When NiO (Fm-3m) is measured, the shear modulus is 90.77 GPa (single crystal, 298 K), the Young's modulus is 231.9 GPa (single crystal, 298 K), the C11 is 334 GPa (read from graph), the C12 is 125 GPa (298 K, ultrasonic), the C44 is 105 GPa and the Poisson's ratio is 0.28 (single crystal, 298 K). When rock-salt nickel oxide is calculated with MACE-MPA-0 (machine-learned potential), the modulus of rigidity (Hill average) is 116.8 GPa, the Hill-averaged Young's modulus is 293.0 GPa, the elastic stiffness c11 is 354.6 GPa, the elastic stiffness c12 is 121.3 GPa, the elastic stiffness c44 is 116.8 GPa and the ν_VRH is 0.255.

We ran LAK on tetragonal SnTi₂N₂O in I4mm and found that its DOS within ~0.2 eV of EF is 0.329 states/eV per atom.

We ran MACE-MPA-0 (machine-learned potential) on monoclinic CuZn₄ in C2/m (+1% uniaxial deformation along [100]) and found that its volume per atom is 14.0 Å³/atom.

When tetragonal YSc₂InN₄ in I4/mmm is calculated with DFT-r2SCAN, the bulk modulus B is 191 GPa.

When δ-AuSn in P63/mmc is calculated with DFT-PBE (remark: doubtful: the differences between the cells may be largely numerical noise or rounding), the lowest zone-centre optic mode frequency (negative when imaginary) is 52.67 cm⁻¹.

When a two-dimensional (2D) nanosheet of ZnSiS₃ (with the lattice vectors of CdSiS₃) is calculated with rev-vdW-DF2, the electronic DOS g(EF) is 0.229 states/eV per atom.

We ran DFT-PBE on monoclinic CoAuSe₄ in P2₁/c and found that its volume per atom is 19.7 Å³/atom.

When Sb2SeTe2 (R-3m) is measured, the volume is 30.32 Å³/atom (302 K, diffraction). When tetradymite-type Sb2SeTe2 in R-3m is calculated with DFT (LDA), the volume per atom is 28.7 Å³/atom.

When rock-salt scandium nitride ((001)-plane biaxial strain: +0.8%) is calculated with PET-MAD-S 1.6 (machine-learned potential), the lowest zone-centre optic mode frequency (negative when imaginary) is 341.0 cm⁻¹.

When tetragonal PZT 50/50 (Pb₂ZrTiO₆) in I4mm ((001)-plane biaxial strain: +1%) is calculated with DFT-PBE, the calculated band gap is 2.18 eV.

When orthorhombic TaNb₂N₃ in Immm is calculated with DFT-r2SCAN, the longest Ta bond length in the first coordination shell is 2.200 angstrom.

When orthorhombic CdMnTe₂ in Pmn2₁ is calculated with DFT-PBE (remark: not the ground state), the volume per atom is 33.8 Å³/atom.

When rhombohedral Ti₃Ni₄ in R3̄ ([112̄0]–[11̄00] shear strain: +1.12%) is calculated with DFT (LDA), the DOS within ~0.4 eV of EF is 0.902 states/eV per atom.

We ran HSE06@PBE on Pb3S2Se in I4/mmm (+1% biaxial strain in the (001) plane, other dimensions held) and found that its calculated band gap is 0.62 eV.

We ran DFT-PBEsol on orthorhombic WMo₂Si₆ in C222 (-2% uniaxial deformation along [100]) and found that its lattice parameter along the a axis is 4.486 angstrom, its b lattice parameter is 7.941 angstrom, its unit-cell edge length c is 6.614 angstrom, its theoretical density is 7.671 g/cm³, its mean NN distance is 2.559 angstrom and its shortest Si–X distance (X in the first shell) is 2.554 angstrom.

We ran PW91 on trigonal MoRu₂Co₃ in P3m1 and found that its magnetic moment per atom is 0.50 μB/atom.

We ran DFT-PBE on trigonal VPtS₂Se₂ in P3̄m1 and found that its DOS within ~0.2 eV of EF is 0.523 states/eV per atom, its degree of spin polarisation around EF is 71.37 % and its largest on-site spin moment is 1.716 μ_B.

In experiments on CsF (Fm-3m), the electronic permittivity is 2.16 (293 K) and the refractive index is 1.469 (long-wavelength limit, n infinity; sixfold-coordinated structure). We ran DFT-PBEsol on rock-salt cesium fluoride in Fm3̄m and found that its mean clamped-ion dielectric constant is 2.425, its long-wavelength index of refraction (isotropic average) is 1.557 and its Δn (ne − no) is 0.000.

When GaAl4As4P in R3m is calculated with DFT-PBEsol (remark: without LO-TO splitting), the maximum zone-center phonon frequency (no LO-TO splitting) is 435 cm⁻¹.

When a two-dimensional (2D) nanosheet of cadmium iodide (CdI₂) (under an in-plane biaxial strain of +2%) is calculated with SevenNet-0 (machine-learned potential), the elastic strain energy is 3.754 meV/atom and the average in-plane stress (tensile positive) is 0.530 N/m.

In the lab, unstrained NaFeO2 (R-3m) shows a saturation moment per atom of 1.25 μB (in a saturating field, pulsed-field magnetization to 25 T). When monoclinic sodium ferrite (NaFeO₂) in C2/m ((001)-plane biaxial strain: -2%) is calculated with DFT-r2SCAN, the magnetic moment per atom is 0.00 μB/atom.

We ran DFT-r2SCAN on HfTi3O8 in Immm and found that its hole effective mass (harmonic mean over directions) is 2.524 m₀.

When tetragonal AgGaV₂O₆ in P4/mmm (with the lattice vectors of AgInV₂O₆) is calculated with DFT-PBE, the DOS within ~0.2 eV of EF is 0.303 states/eV per atom.

In the lab, NbC (rock-salt, Fm-3m) shows a density of 7.6 g/cm³. We ran DFT-PBEsol on hexagonal niobium carbide (NbC) in P6̄m2 and found that its theoretical density is 7.683 g/cm³, its mean NN distance is 2.257 angstrom, its lattice parameter along the a axis is 3.028 angstrom, its unit-cell edge length c is 2.855 angstrom and its mean bond length between the Nb site and its 6 nearest neighbours is 2.257 angstrom.